Si$_6$GeC$_5$ in P31m, No. 157 by PBEsol+D3(BJ) => directional harmonic mean hole mass ⟨1/m$_h$*⟩⁻¹ 0.538 m_0
In$_6$WO$_{12}$ in R$\bar{3}$, No. 148, +0.75% biaxial strain in the (0001) plane by PBEsol => a-axis lattice constant 9.572 Å, c-axis lattice parameter 8.879 Å, density ρ 7.529 g/cm3, average distance from each atom to its closest neighbor 2.027 Å, shortest W–neighbor distance in the first coordination shell 1.933 Å, longest W–neighbour distance in the first coordination sphere 1.933 Å; vs experiment: unstrained In6WO12 (R-3): a = 9.472, c = 8.939 Å (diffraction)
LaPt in Cmcm, No. 63 by r2SCAN => average DOS within approximately ±0.2 eV of the Fermi level 0.713 states/eV per atom, average v$_F$ 5.619 10⁵ m/s
FePtB$_2$ in Amm2, No. 38, on the lattice of FeNiB2 by PBEsol => average DOS within approximately ±0.2 eV of the Fermi level 0.463 states/eV per atom, average v$_F$ 3.152 10⁵ m/s, spin polarisation in the vicinity of the Fermi level -20.23 %, max. atomic spin moment m$_s$ 0.651 μB
SrLaCuO$_4$ in I4mm, No. 107 by PBEsol => average DOS within approximately ±0.2 eV of the Fermi level 0.261 states/eV per atom
Sr$_2$BiTaO$_6$ in Pmm2, No. 25, at 4 GPa by HSE06 => theoretical E$_g$^dir 3.209 eV
CaCd$_2$ZnO$_4$ in Pm, No. 6, +3.6% shear strain between [010] and [001] by PET-OMat-S (machine-learned potential) => E$_{strain}$ 1.311 meV per atom, shearing stress (τ) 0.725 GPa
CrB-type HfAl, at 15 GPa by PBE => theoretical band-gap energy 0.0 eV
Ca$_3$CdO$_4$ in Cmmm, No. 65, -1% uniaxial strain along [100] by PBEsol => a-axis lattice constant 6.622 Å, b 9.536 Å, c-axis lattice parameter 3.383 Å, density ρ 4.611 g/cm3, average distance from each atom to its closest neighbor 2.357 Å, shortest Ca–neighbor distance in the first coordination shell 2.345 Å
HfNi$_2$ in Fd$\bar{3}$m, No. 227, on the lattice of HfZn2 by PBEsol => lowest q = 0 optical phonon frequency ν$_{opt}$ (minus sign if imaginary) -36.67 cm⁻¹
TiVO$_4$ in Pc, No. 7 by r2SCAN (remark: doubtful: the average over energy may be far from the value at the Fermi level itself, and can even change the other way) => average DOS within approximately ±0.4 eV of the Fermi level 0.294 states/eV per atom
Cs$_2$LiGaCl$_6$ in R$\bar{3}$m, No. 166 by PBE => theoretical E$_g$^dir 3.141 eV